Computed values

crystal; space group; system; theory; remark; result; measured
Ba3Ti2SnO9; P-3m1, trigonal; neutral V(Ti) defect, 30-atom supercell; PBEsol; doubtful: the cell isn't fully relaxed; "calculated largest eigenvalue gap in the neighborhood of the Fermi level 2.148 eV; calculated HOMO-LUMO energy gap ΔEHL 0.000 eV"; -
hexagonal ZnIn2S4; P-3m1, trigonal; As(S) defect (site 1 of 4), site fraction 1/24; DD-r2SCANH; doubtful: the cells may differ in a second way, such as a distortion that only some of them made, so their differences needn't come from the stated change; "calculated largest eigenvalue gap in the neighborhood of the Fermi level 0.662 eV; total spin moment per cell 1 μ_B; largest local magnetic moment (spin contribution) 0.201 μ_B"; undoped ZnIn2S4 (phase not stated): band gap 2.2 eV
Mg2MnCl6; -; O(Cl) defect (next to 1 Mg and 2 Mn) in a sheet, site fraction 1/18; r2SCAN; -; "calculated largest eigenvalue gap in the neighborhood of the Fermi level 2.110 eV; calculated HOMO-LUMO energy gap ΔEHL 0.515 eV"; -
6H-SiC; P6_3mc, hexagonal; -; PBEsol+SOC; -; "calculated largest eigenvalue gap in the neighborhood of the Fermi level 1.900 eV; calculated HOMO-LUMO energy gap ΔEHL 1.900 eV"; band gap 3.0 eV (6H, 300 K)
SrCaPb; Pnma, orthorhombic; Na(Ca) defect, 25% Na doping; mBJ; -; "calculated largest eigenvalue gap in the neighborhood of the Fermi level 0.592 eV; calculated HOMO-LUMO energy gap ΔEHL 0.000 eV"; -
Y3Sc5N8; Pm, monoclinic; neutral V(Sc) defect (site 1 of 5), 32-atom supercell; PBEsol0; doubtful: the moment doesn't fit the electron count, so bands are partly filled on this k-mesh; "calculated largest eigenvalue gap in the neighborhood of the Fermi level 0.552 eV; calculated HOMO-LUMO energy gap ΔEHL 0.000 eV; total spin moment per cell 1.5 μ_B; largest local magnetic moment (spin contribution) 0.401 μ_B"; -
2H-WSe2; P6_3/mmc, hexagonal; -; HSE06+D3(BJ); -; "calculated largest eigenvalue gap in the neighborhood of the Fermi level 1.220 eV; calculated HOMO-LUMO energy gap ΔEHL 1.220 eV"; band gap 1.2 eV (2H, bulk, indirect)
kesterite Cu2ZnGeS4; I-4, tetragonal; Ca(Zn) defect, site fraction 1/5; r2SCAN; -; "calculated largest eigenvalue gap in the neighborhood of the Fermi level 1.029 eV; calculated HOMO-LUMO energy gap ΔEHL 1.029 eV"; undoped Cu2ZnGeS4 (kesterite, I-4): optical gap 1.85 eV (powder, 298 K, direct-transition Tauc plot, synthesized with 5% sulfur excess, diffuse reflectance)
Ga4AlAsSb4; Imm2, orthorhombic; neutral Al(Ga) defect (site 3 of 4), 50-atom supercell; PBEsol; -; "calculated largest eigenvalue gap in the neighborhood of the Fermi level 0.259 eV; calculated HOMO-LUMO energy gap ΔEHL 0.259 eV"; -
Mg2CdHgSe4; P3m1, trigonal; Al(Cd) defect, site fraction 1/4; TASK; -; "calculated largest eigenvalue gap in the neighborhood of the Fermi level 1.410 eV; calculated HOMO-LUMO energy gap ΔEHL 0.000 eV"; -
BaMgPF; P4/nmm, tetragonal; -; HSE06; -; "calculated largest eigenvalue gap in the neighborhood of the Fermi level 2.457 eV; calculated HOMO-LUMO energy gap ΔEHL 2.457 eV"; -
Si7C; I-42m, tetragonal; neutral V(Si) defect (site 1 of 3), 32-atom supercell; HSE06; -; "calculated largest eigenvalue gap in the neighborhood of the Fermi level 0.558 eV; calculated HOMO-LUMO energy gap ΔEHL 0.000 eV"; -
RbBrCl2; R-3m, rhombohedral; neutral V(Cl) defect, 48-atom supercell; r2SCAN+D3(BJ); -; "calculated largest eigenvalue gap in the neighborhood of the Fermi level 1.416 eV; calculated HOMO-LUMO energy gap ΔEHL 1.416 eV"; -
RbAgO2; Pmmm; F substituting for O, 1 in 16; TASK; doubtful; calculated largest eigenvalue gap in the neighborhood of the Fermi level 0.446 eV; -
InAl5P4As2; Pm, monoclinic; -; HSE06; -; "calculated largest eigenvalue gap in the neighborhood of the Fermi level 2.116 eV; calculated HOMO-LUMO energy gap ΔEHL 2.116 eV"; -
MgTl2ZnF6; Fm-3m; Cu substituting for Zn, 1 in 4; B3PW91; doubtful; calculated largest eigenvalue gap in the neighborhood of the Fermi level 2.897 eV; -
Sr2CaPbSe4; P2/m; neutral Sr vacancy (site 2 of 2), 32-atom cell; r2SCAN; -; "calculated largest eigenvalue gap in the neighborhood of the Fermi level 2.598 eV; calculated HOMO-LUMO energy gap ΔEHL 0.000 eV"; -
In3Ga3SSe5; -; Ge substituting for Ga (next to 1 In, 2 S and 1 Se) in a sheet, 1 in 9; HSE06; -; "calculated largest eigenvalue gap in the neighborhood of the Fermi level 1.283 eV; calculated HOMO-LUMO energy gap ΔEHL 0.000 eV"; -
YLuF6; Fm-3m, cubic; neutral V(F) defect, 32-atom supercell; PBE0@PBE; -; "calculated largest eigenvalue gap in the neighborhood of the Fermi level 6.792 eV; calculated HOMO-LUMO energy gap ΔEHL 2.000 eV; total spin moment per cell 1 μ_B; largest local magnetic moment (spin contribution) 0.089 μ_B"; -
Pb5SnSe6; P-3m1, trigonal; neutral V(Pb) defect (site 2 of 3), 36-atom supercell; HSE06; doubtful: a hybrid seldom loses a moment, so this one has probably kept a false state from its start; "calculated largest eigenvalue gap in the neighborhood of the Fermi level 0.705 eV; total spin moment per cell 0.000 μ_B; largest local magnetic moment (spin contribution) 0.000 μ_B"; -
weberite-type MgAg2GaF7; -; O(F) defect (next to 1 Ga), site fraction 1/28; HSE06; -; "calculated largest eigenvalue gap in the neighborhood of the Fermi level 1.767 eV; calculated HOMO-LUMO energy gap ΔEHL 1.595 eV; total spin moment per cell 1 μ_B; largest local magnetic moment (spin contribution) 0.455 μ_B"; -
CaCu3O4; Cmmm; S substituting for O, 25% S; mBEEF; doubtful: the moment doesn't fit the electron count, so bands are partly filled on this k-mesh; "calculated largest eigenvalue gap in the neighborhood of the Fermi level 0.490 eV; calculated HOMO-LUMO energy gap ΔEHL 0.000 eV"; -
ZnIn6P5As2; C2; middle pair; PBEsol; -; "calculated largest eigenvalue gap in the neighborhood of the Fermi level 0.403 eV; calculated HOMO-LUMO energy gap ΔEHL 0.000 eV"; -
β-Al2TiO5; -; Zn(Ti) defect, site fraction 1/6; DD-RSH-CAM; doubtful: a hybrid seldom loses a moment, so this one has probably kept a false state from its start; "calculated largest eigenvalue gap in the neighborhood of the Fermi level 3.161 eV; total spin moment per cell 0.000 μ_B; largest local magnetic moment (spin contribution) 0.310 μ_B"; -
Na2LiTlCl6; R3, rhombohedral; Ag(Na) defect (site 1 of 2), site fraction 1/6; r2SCAN; doubtful; calculated largest eigenvalue gap in the neighborhood of the Fermi level 3.201 eV; -
alpha-quartz SiO2; P3221; -; r2SCAN; -; "calculated largest eigenvalue gap in the neighborhood of the Fermi level 6.598 eV; calculated HOMO-LUMO energy gap ΔEHL 6.598 eV"; band gap 9.0 eV (quartz, approximate)
Cu2O; Pn-3m; -; HSE06; -; "calculated largest eigenvalue gap in the neighborhood of the Fermi level 2.034 eV; calculated HOMO-LUMO energy gap ΔEHL 2.034 eV"; band gap 2.1 eV (cuprite)
LiCu3TiTe4; P-43m, cubic; -; PBEsol; -; "calculated largest eigenvalue gap in the neighborhood of the Fermi level 0.988 eV; calculated HOMO-LUMO energy gap ΔEHL 0.988 eV"; band gap 1.34 eV (powder, diffuse reflectance)
Ba2HfTe4; P21/m; neutral Ba vacancy (site 2 of 2), 28-atom cell; HSE06; -; "calculated largest eigenvalue gap in the neighborhood of the Fermi level 2.132 eV; calculated HOMO-LUMO energy gap ΔEHL 0.000 eV"; -
BaC2; C2/c, monoclinic; Cs(Ba) defect, 25% Cs doping; HSE06; -; "calculated largest eigenvalue gap in the neighborhood of the Fermi level 2.877 eV; calculated HOMO-LUMO energy gap ΔEHL 0.067 eV; total spin moment per cell 1 μ_B; largest local magnetic moment (spin contribution) 0.106 μ_B"; -
Sc2C3N6; C2/m, monoclinic; neutral V(C) defect (site 1 of 2), 33-atom supercell; HSE06; -; "calculated largest eigenvalue gap in the neighborhood of the Fermi level 2.367 eV; calculated HOMO-LUMO energy gap ΔEHL 0.461 eV"; -
Hg2Zn3Se5; Cm, monoclinic; Te(Se) defect (site 2 of 5), site fraction 1/15; HSEsol; -; "calculated largest eigenvalue gap in the neighborhood of the Fermi level 1.093 eV; calculated HOMO-LUMO energy gap ΔEHL 1.093 eV"; -